{"formula": "sulvanite Cu3NbS4", "sg": "P-43m", "case": "on the r2SCAN structure", "xc": "CAM-B3LYP", "calculated electronic band gap [eV]": 5.4}
{"formula": "tetragonal Li₂PbGeS₄", "sg": "I-42m", "case": "r2SCAN-optimized structure", "experiment": "band gap 2.41 eV", "xc": "hybrid DFT (HSE06)", "calculated electronic band gap [eV]": 3.1}